* rhombohedral ordered HgSe₀.₅Te₀.₅ in R3̄m: PW91 electronic DOS in a window of about ±0.2 eV centered on the Fermi energy 0.602 states/eV per atom, mean Fermi velocity ⟨vF⟩ 6.097 10⁵ m/s
* cubic NbTiCl₆ in Fm3̄m: RPBE lowest Γ-point phonon frequency excluding acoustic modes (imaginary reported as negative) -52.53 cm^-1
* orthorhombic Cu₃Ir in Pmm2: BLYP atomic volume 13.6 Å³/atom
* orthorhombic ReMo₂WS₈ in Pmm2, +1.5% axial strain along [001] at fixed cross-section: optB88-vdW electronic DOS in a window of about ±0.4 eV centered on the Fermi energy 0.247 states/eV per atom, E_strained − E_unstrained 2.316 meV/atom, uniaxial tensile stress (negative in compression) 2.620 GPa
* alpha-titanium: rev-vdW-DF2 Debye temperature from elastic constants 379.3 K; vs observed: Debye temperature 415 K (α, A3)
* monoclinic ZnCd₂Te₃ in Cm, under uniaxial strain of -1% in the [001] direction: DFT-PBE theoretical bandgap energy 0.62 eV
* rhombohedral YKSTe in R3m: DFT-PBE lowest Γ-point phonon frequency excluding acoustic modes (imaginary reported as negative) 90.94 cm^-1
* orthorhombic bismuth oxybromide (BiOBr) in Pnma: DFT-PBEsol (remark: without LO-TO splitting) ω_max(Γ) 475 cm^-1
* Cs2SiF6 in Fm-3m, +2% uniaxial strain along [111], other dimensions held: DFT-PBEsol (remark: without LO-TO splitting) ω_max(Γ) 702 cm^-1; vs observed: unstrained Cs2SiF6 (Fm-3m): highest zone-centre phonon 723 cm⁻¹ (powder, infrared absorption in Nujol mull)
* monoclinic ordered Ge₀.₅Si₄.₅C in Pm: DFT-PBEsol atomic volume 16.3 Å³/atom
* orthorhombic lithium copper vanadate (LiCuVO₄) in Imma, -3% biaxial strain parallel to (010): DFT-PBEsol net magnetic moment μ 0.14 Bohr magnetons per atom; vs observed: unstrained LiCuVO4 (Imma): saturation moment per atom 0.1643 μB (single crystal, in a saturating field, along c, 1.3 K, pulsed-field magnetisation)
* orthorhombic Sn₂Cu₃Ag₃ in Pmm2: PET-OMat-S (machine-learned potential) atomic volume 17.1 Å³/atom
* Sb2Se3 in Pnma, +1.5% uniaxial strain along [010]: PBE+D3(BJ) atomic volume 26.5 Å³/atom; vs observed: unstrained Sb2Se3 (Pnma): volume 26.92 Å³/atom (diffraction)
* rhombohedral ordered CdSe₀.₅Te₀.₅ in R3m: DFT-r2SCAN atomic volume 32.0 Å³/atom
* monoclinic AlGaInLuO₆ in Cm: DFT-PBE shortest bond length from Lu to its first coordination sphere 2.202 Å, distance from lutetium to the furthest atom in its first coordination sphere 2.433 Å
* cubic yttrium chromite (YCrO₃) in Pm3̄m: DFT-PBEsol (remark: not the ground state) net magnetic moment μ 0.59 Bohr magnetons per atom
* tetragonal ordered BaZr₀.₅Ti₀.₅O₃ in P4mm: DFT (LDA) (remark: without LO-TO splitting) ω_max(Γ) 777 cm^-1
* wurtzite zinc sulfide: DFT-PBE atomic volume 20.2 Å³/atom; vs observed: volume 19.81 Å³/atom (diffraction)
* tetragonal W₂CaPbS₆ in P4/mmm: DFT-PBE formation energy per atom -0.56 eV per atom
* cubic TiMnLa₂S₆ in Fm3̄m: MACE-MPA-0 (machine-learned potential) atomic volume 21.1 Å³/atom
* lead(II) oxide (PbO), nanosheet: DFT-r2SCAN ⟨dNN⟩ 2.219 Å, height difference Δz between the highest and lowest atoms 2.762 Å, cell length a 3.517 Å
* orthorhombic ordered CaZr₀.₅Ti₀.₅O₃ in Pmm2, in the Pb₂ZrTiO₆ lattice: DFT-r2SCAN theoretical bandgap energy 3.18 eV
* monoclinic Se₂S in C2, -2% biaxial strain parallel to (001): PET-OMAD-S+D3(BJ) (machine-learned potential) (remark: doubtful: it relaxed to a cell whose proportions differ from the given one's by over 8%) atomic volume 20.8 Å³/atom
* orthorhombic Ni₂Hf₃Si₃ in Cmcm: DFT-PBEsol electronic DOS in a window of about ±0.4 eV centered on the Fermi energy 0.491 states/eV per atom